Mo2VReS8 in No. 25, neutral molybdenum vacancy (Vac_Mo) (site 2 of 2), 24-atom host supercell / LDA (remark: doubtful) / DOS near EF (about ±0.4 eV) 0.441 states/eV per atom
Pb3SSeTe in No. 107, (100) surface plane, film 4.4 angstroms in thickness / PBEsol / E_vac − E_VBM 4.87 eV
ordered Sc0.25Al0.75N in No. 221, oxygen substitutional on nitrogen (O_N) (next to 6 Al), 25% O doping / PBE / length of lattice vector a 4.282 Å / average bond length at the dopant site (6 nearest neighbors) 2.141 Å / change in cell volume per atom 4.537 %
Mn3Co2Ni7 in No. 10, neutral nickel vacancy (V_Ni) (site 4 of 5), 24-atom host supercell / PBEsol / DOS near EF (about ±0.4 eV) 1.372 states/eV per atom / spin polarisation near the Fermi level 15.57 % / net spin magnetization integrated over the cell 26.62 μ_B / maximum local spin moment 2.832 μ_B
SnPtSe4 in No. 10, nanosheet, 2 layers thick / LDA / E_vac − E_VBM 5.52 eV
NbMoW2Se8 in Pmm2 / r2SCAN+D3(BJ) / DOS near EF (about ±0.4 eV) 0.305 states/eV per atom / mixing energy relative to NbW3Se8 and NbMo3Se8 in the Pmm2 structure 1.149 meV/atom
YMn6Sn2Ge4 in No. 187 / MACE-MPA-0 (machine-learned potential) / formation energy per atom -0.22 eV/atom
Cd2ZnTe3 in No. 119 / PBEsol / formation energy per atom -0.38 eV/atom
Be2LaYO5 in No. 9 / LDA (remark: doubtful) / conduction-band effective mass 2.13 m_e
α-caesium lead triiodide / PET-OMAD-S (machine-learned potential) / volume per atom 48.7 A^3/atom; vs experiment: CsPbI3 (Pnma): volume 44.51 Å³/atom (295 K, diffraction)
cubic lutetium dihydride, neutral carbon in an interstitial position (C_i), 24-atom host supercell / r2SCAN / DOS near EF (about ±0.4 eV) 0.119 states/eV per atom
SnGe in P-6m2, (0001) surface, 14.4 Å film, hydrogen-capped / PBE / slab thickness between the outermost non-H nuclei 11.43 Å / smallest separation between two non-hydrogen atoms 2.510 Å
base-centered orthorhombic (BCO) NiTi / PBE / DOS near EF (about ±0.2 eV) 0.675 states/eV per atom
RuAl2, (10-10) film, about 15 Å thick ({211} on the underlying cubic axes) / revPBE / electron work function 4.03 eV
TiGaAl in No. 109 / PBE / DOS near EF (about ±0.4 eV) 0.421 states/eV per atom
GeHfO4 in No. 216 / PBEsol / length of lattice vector a 8.463 Å
CSi3 in No. 42, neutral carbon vacancy (V_C), 32-atom host supercell / PBE / DOS near EF (about ±0.4 eV) 0.138 states/eV per atom
ordered In0.25Ga0.75Se0.5S0.5 in No. 156, antimony substitutional on selenium (Sb_Se) (site 1 of 2), substituted fraction x = 1/8 / PBE+D3(BJ) (remark: doubtful) / net spin magnetization integrated over the cell 0.330 μ_B / maximum local spin moment 0.027 μ_B
ordered Ga0.5Al0.5As in No. 31, (100) surface plane, film 10.1 angstroms in thickness / LDA (remark: doubtful: it includes the strain energy of another functional's geometry) / specific surface energy 0.85 J/m²
InAl3N4 in P3m1 / HSE06 / computed widest band gap in the vicinity of the Fermi level 2.605 eV / computed E_gap (HOMO-LUMO) 2.605 eV
calcium molybdenum oxide, film with its surfaces parallel to the (001) planes, ~8 Å thick / HSE06@PBE / EA 3.40 eV
ordered W0.75Mo0.25SSe in No. 187, chlorine substitutional on selenium (Cl_Se) (next to 3 Mo), substituted fraction x = 1/12 / PET-OMAD-S (machine-learned potential) (remark: doubtful: it includes the strain energy of another functional's geometry) / substitution energy E_sub 0.25 eV
In3AlGa2N6 in No. 157 / GFN1-xTB (tight binding) / vt (polycrystal) 2.572 km s⁻¹ / ΘD (elastic) 348.1 K
NbMoSe2Te2 in No. 156, aluminum substitutional on molybdenum (Al_Mo), substituted fraction x = 1/4 / PET-OMat-S (machine-learned potential) (remark: doubtful: it includes the strain energy of another functional's geometry) / substitution energy E_sub 1.53 eV
FeNi2 in I4/mmm / PET-OMat-S (machine-learned potential) / min. optical phonon freq. at Γ (imag. as negative) 174.5 cm⁻¹
ordered Hg0.5Cd0.5S0.5Te0.5 in No. 160, (11-20) surface plane, film 6.6 angstroms in thickness / revPBE / computed VBM–CBM gap 1.55 eV
Zr3Ag in No. 221, neutral zirconium vacancy (V_Zr) (site 2 of 2), 32-atom host supercell / r2SCAN / DOS near EF (about ±0.4 eV) 1.256 states/eV per atom
Ba2HfNbO6 in No. 123, neutral oxygen vacancy (V_O) (next to 1 Hf and 1 Nb), pure-element reservoirs, 30-atom supercell / SevenNet-l3i5 (machine-learned potential) / E_form 6.15 eV
InGa2Al3As6 in No. 1, carbon substitutional on arsenic (C_As) (site 4 of 6), substituted fraction x = 1/12 / PET-OMat-S (machine-learned potential) / substitution energy E_sub 2.63 eV
TlIn2P3 in P3m1, (11-20) surface, 4.2 Å film / r2SCAN / E_vac − E_VBM 5.46 eV
In in Im-3m, (001) surface, 9.3 Å film / LDA+SOC / electron work function 4.15 eV; vs experiment: In (I4/mmm): work function 4 eV
AlGa2N3 in No. 36 / MACE-MPA-0 (machine-learned potential) / volume per atom 11.4 A^3/atom